r²SCAN predicts that rhombohedral Au3Pd3Ti2 [R32] has a volume of 16.2 A^3/atom.
r²SCAN gives CoNi5Pt6 [Cmmm] a volume of 13.2 A^3/atom.
r²SCAN+U predicts that rhombohedral Fe3Ni2O24P6Ti [R3] has a volume of 11.9 A^3/atom.
r²SCAN gives orthorhombic HfMnSb [Pnma] a volume of 19.1 A^3/atom.
r²SCAN+U gives monoclinic Cl2Ni3O10Se4 [C2/m] a volume of 14.6 A^3/atom.
r²SCAN gives CuZn2TeO6 [P21/c] a volume of 10.7 A^3/atom.
r²SCAN+rVV10 predicts that Cs2KPBr6 [P21/c] has a volume of 35.5 A^3/atom.
r²SCAN+U predicts that monoclinic CoO3Sr [C2/c] has a volume of 12.1 A^3/atom. Experimentally, CoO3Sr (Pm-3m) has a volume of 11.23 Å³/atom (diffraction).